First-principles data

## Cu3PS4 (I-42m, no. 121)
GGA-PBEsol results
remark: without LO-TO splitting
highest zone-center phonon frequency: 458 cm⁻¹
expt.: Cu3PS4 (Pmn21): highest zone-centre phonon 539 cm⁻¹ (298 K, A' mode, IR and Raman)

## TiO (P-62m)
GGA-PBEsol results
remark: without LO-TO splitting
highest zone-center phonon frequency: 590 cm⁻¹

## GeSe2O6 (P2_1/c, no. 14), (100) in-plane biaxial strain of -1%
r²SCAN results
remark: without LO-TO splitting
highest zone-center phonon frequency: 854 cm⁻¹

## LiSc2BiO6 (R3), at 8 GPa
r²SCAN results
remark: without LO-TO splitting
highest zone-center phonon frequency: 668 cm⁻¹

## BaSbO3 (R-3, no. 148), lattice parameters set to BaBiO3 values
GGA-PBEsol results
remark: without LO-TO splitting
highest zone-center phonon frequency: 514 cm⁻¹
expt.: unstrained BaSbO3 (breathing-distorted cubic perovskite, Fm-3m): highest zone-centre phonon 672 cm⁻¹ (powder, Raman scattering)

## ordered InP0.25As0.5Sb0.25 (I-4, no. 82)
GGA-PBEsol results
remark: without LO-TO splitting
highest zone-center phonon frequency: 292 cm⁻¹

## ordered Bi2Se0.5Te2.5 (R-3m, no. 166), +0.8% strain applied along the [1-100] axis
GFN1-xTB (tight binding) results
remark: without LO-TO splitting
highest zone-center phonon frequency: 212 cm⁻¹

## Mg2Cu2Al (Immm, no. 71)
MACE-MPA-0 (machine-learned potential) results
remark: without LO-TO splitting
highest zone-center phonon frequency: 331 cm⁻¹

## Cu3Sn4 (C2/m), +2.25% shear strain between [100] and [010]
GGA-PBEsol results
remark: without LO-TO splitting
highest zone-center phonon frequency: 188 cm⁻¹

## WTi3N4 (P3m1, no. 156)
HSE06 results
remark: without LO-TO splitting
highest zone-center phonon frequency: 741 cm⁻¹

## MgSiO3 ilmenite
rigid-ion Morse (force field) results
remark: without LO-TO splitting
highest zone-center phonon frequency: 919 cm⁻¹
expt.: highest zone-centre phonon 802 cm⁻¹ (powder, 293 K, Raman spectroscopy)

## MgInZr8Ag2 (I4/mmm, no. 139), lattice parameters set to MgInZr8Cu2 values
r²SCAN results
remark: without LO-TO splitting
highest zone-center phonon frequency: 280 cm⁻¹

## AgMg2AlS4 (I-42m, no. 121)
PET-MAD-S 1.6 (machine-learned potential) results
remark: without LO-TO splitting
highest zone-center phonon frequency: 431 cm⁻¹

## ordered Ga0.5Al0.5P (P-4m2, no. 115), +1.5% strain applied along the [100] axis
GGA-PBEsol results
remark: without LO-TO splitting
highest zone-center phonon frequency: 433 cm⁻¹

## MgTaCu2 (Fm-3m, no. 225)
LDA results
remark: without LO-TO splitting
highest zone-center phonon frequency: 310 cm⁻¹

## Zn6HfO8 (Fm-3m, no. 225)
r2SCAN+D3(BJ) results
remark: without LO-TO splitting
highest zone-center phonon frequency: 657 cm⁻¹

## PtPb2 (Fm-3m), on the lattice of PtIn2
LDA+SOC results
remark: without LO-TO splitting
highest zone-center phonon frequency: 153 cm⁻¹

## omega-phase Ti, -2.4% strain applied along the [1-100] axis
spline MEAM (force field) results
remark: without LO-TO splitting
highest zone-center phonon frequency: 219 cm⁻¹

## Au5Ag (Cmmm, no. 65), +0.5% strain applied along the [010] axis
r²SCAN results
remark: without LO-TO splitting
highest zone-center phonon frequency: 146 cm⁻¹

## SrCu4P2 (R-3m, no. 166), lattice parameters set to BaCu4P2 values
MACE-MPA-0 (machine-learned potential) results
remark: without LO-TO splitting
highest zone-center phonon frequency: 236 cm⁻¹

## Ga3BP4 (P-4m2)
GGA-PBEsol results
remark: without LO-TO splitting
highest zone-center phonon frequency: 635 cm⁻¹

## ordered GeS0.75Se0.25Te (P3m1, no. 156)
r2SCAN+rVV10 results
remark: without LO-TO splitting
highest zone-center phonon frequency: 344 cm⁻¹

## TaNi (P4/nmm)
PET-OMat-S (machine-learned potential) results
remark: without LO-TO splitting
highest zone-center phonon frequency: 233 cm⁻¹

## D022 VNi3 (I4/mmm, no. 139), [100], [001] shear strain component = +3.38%
r²SCAN results
remark: without LO-TO splitting
highest zone-center phonon frequency: 280 cm⁻¹

## SrAuLiSi2 (I-4m2, no. 119)
PET-OMAD-S (machine-learned potential) results
remark: without LO-TO splitting
highest zone-center phonon frequency: 406 cm⁻¹

## BeCu2Br4 (I-42m, no. 121)
GFN1-xTB (tight binding) results
remark: without LO-TO splitting
highest zone-center phonon frequency: 520 cm⁻¹

## RuO4 (I-42m, no. 121), 1.5 GPa
r2SCAN+D3(BJ) results
remark: without LO-TO splitting
highest zone-center phonon frequency: 968 cm⁻¹

## hexagonal close-packed Al, +0.8% strain applied along the [0001] axis
SevenNet-0 (machine-learned potential) results
remark: without LO-TO splitting
highest zone-center phonon frequency: 224 cm⁻¹

## TaPd3 (Pmmn, no. 59)
HSE06 results
remark: without LO-TO splitting
highest zone-center phonon frequency: 230 cm⁻¹

## NbCoMo4 (Cmm2, no. 35), (001) in-plane biaxial strain of +1.6%
r²SCAN results
remark: without LO-TO splitting
highest zone-center phonon frequency: 270 cm⁻¹

## VRh2Pd (P4/mmm)
GGA-PBEsol results
remark: without LO-TO splitting
highest zone-center phonon frequency: 241 cm⁻¹

## KO2Cl (C2/c, no. 15)
HSE06 results
remark: without LO-TO splitting
highest zone-center phonon frequency: 898 cm⁻¹